When CoF2 (P42/mnm) is measured, the volume is 11.69 Å³/atom (diffraction). PdF2-type cobalt fluoride (FM configuration) was studied in PBEsol, where its average volume per atom equals 10.2 A^3/atom.